Calculated properties

ordered Mg$_{0.125}$Cd$_{0.875}$Te (space group Fmm2), neutral V$_{Te}$ center (site 4 of 4), 32-atom supercell
functional: RS-DDH
calculated max. energy gap near E$_F$: 1.722 eV
calculated highest occupied to lowest unoccupied eigenvalue gap: 1.722 eV

CaMnF5 (space group C2/c), Sn substituting for Mn, 1 in 4
functional: HSE06
remark: not the ground state; doubtful
calculated max. energy gap near E$_F$: 2.205 eV

RbNa$_2$Au$_3$Bi$_2$ (space group R$\bar{3}$m), neutral V$_{Rb}$ center, 32-atom supercell
functional: HSE06
calculated max. energy gap near E$_F$: 0.478 eV
calculated highest occupied to lowest unoccupied eigenvalue gap: 0.000 eV

KPO$_2$H$_2$ (space group C2/c), neutral V$_{H}$ center, 24-atom supercell
functional: HSE06
calculated max. energy gap near E$_F$: 2.849 eV
calculated highest occupied to lowest unoccupied eigenvalue gap: 2.849 eV
M$_{tot}$ per cell: 1 Bohr magnetons

Sc$_3$GaAl$_2$N$_6$ (space group P$\bar{3}$m1)
functional: r2SCAN
calculated max. energy gap near E$_F$: 1.381 eV
calculated highest occupied to lowest unoccupied eigenvalue gap: 1.381 eV

ordered Ga$_{0.5}$Al$_{0.5}$P$_{0.5}$Sb$_{0.5}$ (space group Pm)
functional: HSE06
calculated max. energy gap near E$_F$: 0.693 eV
calculated highest occupied to lowest unoccupied eigenvalue gap: 0.693 eV

Y$_2$Sc$_4$InN$_7$ (space group R$\bar{3}$m), neutral V$_{Sc}$ center (site 2 of 2), 42-atom supercell
functional: HSE06
calculated max. energy gap near E$_F$: 1.556 eV
calculated highest occupied to lowest unoccupied eigenvalue gap: 0.000 eV
largest on-site spin moment: 0.274 Bohr magnetons

Ga2Al3N5 (space group R3m)
functional: r2SCAN+D3(BJ)
calculated max. energy gap near E$_F$: 3.461 eV
calculated highest occupied to lowest unoccupied eigenvalue gap: 3.461 eV
measured: Al0.6Ga0.4N (alloy, wurtzite, P63mc): band gap = 4.72 eV (film, 295 K, optical transmission)

monoclinic ZnAs$_2$
functional: HSE12
calculated max. energy gap near E$_F$: 1.135 eV
calculated highest occupied to lowest unoccupied eigenvalue gap: 1.135 eV
measured: band gap = 0.92 eV

vacancy-ordered double perovskite Cs$_2$TeBr$_6$, O$_{Br}$ center, 1 in every 24 substituted
functional: HSE06
calculated max. energy gap near E$_F$: 2.277 eV
calculated highest occupied to lowest unoccupied eigenvalue gap: 0.000 eV
measured: undoped Cs2TeBr6 (Fm-3m): optical gap = 1.9 eV (powder, absorption edge)

johachidolite (CaAlB$_3$O$_7$), Cd$_{Al}$ center, 1 in every 4 substituted
functional: DD-r2SCANH
calculated max. energy gap near E$_F$: 5.772 eV
calculated highest occupied to lowest unoccupied eigenvalue gap: 2.698 eV
M$_{tot}$ per cell: 1 Bohr magnetons
largest on-site spin moment: 0.247 Bohr magnetons

ZrI$_3$ (space group P$\bar{3}$1m), neutral V$_{I}$ center, 24-atom supercell
functional: r2SCAN+D3(BJ)
calculated max. energy gap near E$_F$: 0.720 eV

AgNCO (space group R-3), Fe substituting for Ag, 1 in 6
functional: HSE06
calculated max. energy gap near E$_F$: 2.339 eV
calculated highest occupied to lowest unoccupied eigenvalue gap: 2.339 eV
M$_{tot}$ per cell: 3 Bohr magnetons
largest on-site spin moment: 2.914 Bohr magnetons

Ba$_3$Y$_4$O$_9$ (space group R3)
functional: HSE06
calculated max. energy gap near E$_F$: 4.858 eV
calculated highest occupied to lowest unoccupied eigenvalue gap: 4.858 eV
measured: band gap = 5.59 eV (powder, diffuse reflectance)

PtSnS (space group Pca21), neutral Sn-on-Pt antisite, 24-atom cell
functional: GW (G0W0 from r2SCAN)
calculated max. energy gap near E$_F$: 0.606 eV
calculated highest occupied to lowest unoccupied eigenvalue gap: 0.606 eV

tetragonal BaTiO$_3$, S$_{O}$ center (next to 1 Ti), 4.17% S-doped
functional: HSE06
calculated max. energy gap near E$_F$: 3.125 eV
calculated highest occupied to lowest unoccupied eigenvalue gap: 3.125 eV
measured: undoped BaTiO3 (perovskite, P4mm): band gap = 3.3 eV (approximate)

ScIn$_3$Ga$_2$N$_6$ (space group P3m1), neutral V$_{N}$ center (site 3 of 6), 36-atom supercell
functional: HSE06
calculated max. energy gap near E$_F$: 1.703 eV
calculated highest occupied to lowest unoccupied eigenvalue gap: 0.000 eV
largest on-site spin moment: 0.072 Bohr magnetons

KNbO$_3$ (space group P4mm), Cs$_{K}$ center, 1 in every 8 substituted
functional: DD-r2SCANH
calculated max. energy gap near E$_F$: 3.498 eV
calculated highest occupied to lowest unoccupied eigenvalue gap: 3.498 eV

Cu2CdSnS2Se2 (space group Fmm2), Pb substituting for Sn, 1 in 4
functional: LDA
calculated max. energy gap near E$_F$: 0.267 eV
calculated highest occupied to lowest unoccupied eigenvalue gap: 0.015 eV

Y$_2$GeCl$_2$ (space group R$\bar{3}$m), neutral Cl$_{Ge}$ center, 35-atom supercell
functional: r2SCAN+D3(BJ)-ATM
calculated max. energy gap near E$_F$: 0.612 eV
calculated highest occupied to lowest unoccupied eigenvalue gap: 0.000 eV

MgCdZnO$_3$ (space group P2/m), neutral V$_{O}$ center (next to 2 Cd and 4 Mg), 24-atom supercell
functional: HSE06
calculated max. energy gap near E$_F$: 2.167 eV
calculated highest occupied to lowest unoccupied eigenvalue gap: 2.167 eV

minium (Pb$_3$O$_4$), Cd$_{Pb}$ center (3-fold site), 1 in every 12 substituted
functional: DD-RSH-CAM
calculated max. energy gap near E$_F$: 3.068 eV
calculated highest occupied to lowest unoccupied eigenvalue gap: 3.068 eV
measured: undoped Pb3O4 (P42/mbc): band gap = 2.1 eV (powder, optical)

Fr$_2$AgAuCl$_6$ (space group I4/mmm), neutral Ag$_{i}$ center, 30-atom supercell
functional: BEEF-vdW
calculated max. energy gap near E$_F$: 1.629 eV
calculated highest occupied to lowest unoccupied eigenvalue gap: 0.000 eV

TlCoB$_2$O$_6$ (space group R$\bar{3}$)
functional: r2SCAN
calculated max. energy gap near E$_F$: 1.826 eV
calculated highest occupied to lowest unoccupied eigenvalue gap: 1.826 eV

In$_2$S$_2$Te (space group I4$_1$md), As$_{S}$ center, 1 in every 12 substituted
functional: HSE06
calculated max. energy gap near E$_F$: 1.772 eV
calculated highest occupied to lowest unoccupied eigenvalue gap: 0.000 eV

LiNbO$_2$ (space group P6$_3$/mmc), substitutional vanadium impurity at the Nb site, 1 in every 8 substituted
functional: HISS
calculated max. energy gap near E$_F$: 2.078 eV
calculated highest occupied to lowest unoccupied eigenvalue gap: 2.078 eV

Cs2As3 (space group Fmmm)
functional: DD-RSH-CAM
calculated max. energy gap near E$_F$: 1.478 eV
calculated highest occupied to lowest unoccupied eigenvalue gap: 1.478 eV

Ga$_2$BP$_3$ (space group P3m1), neutral V$_{P}$ center (next to 3 B and 1 Ga), 24-atom supercell
functional: HSE06
calculated max. energy gap near E$_F$: 0.942 eV
calculated highest occupied to lowest unoccupied eigenvalue gap: 0.942 eV
M$_{tot}$ per cell: 1 Bohr magnetons
largest on-site spin moment: 0.294 Bohr magnetons

Mg$_2$ZnO$_3$ (space group P4/mmm), Cd$_{Zn}$ center, 1 in every 8 substituted
functional: GW (G0W0 from PBEsol)
calculated max. energy gap near E$_F$: 3.454 eV
calculated highest occupied to lowest unoccupied eigenvalue gap: 3.454 eV

ordered Hg$_{0.6}$Zn$_{0.4}$S (space group Cm)
functional: r2SCAN
calculated max. energy gap near E$_F$: 0.265 eV
calculated highest occupied to lowest unoccupied eigenvalue gap: 0.265 eV

wurtzite InAs (space group P6$_3$mc)
functional: r2SCAN+D3(BJ)
calculated max. energy gap near E$_F$: 0.218 eV
calculated highest occupied to lowest unoccupied eigenvalue gap: 0.218 eV
measured: InAs (wurtzite, P63mc): band gap = 0.44 eV (nanostructure, 300 K, polarized photocurrent spectroscopy)

NaP2S6Y (space group #2), neutral sulfur vacancy defect (Vac_S) (site 3 of 6), 40-site supercell
functional: r2SCAN+D3(BJ)-ATM
calculated max. energy gap near E$_F$: 2.790 eV
calculated highest occupied to lowest unoccupied eigenvalue gap: 2.790 eV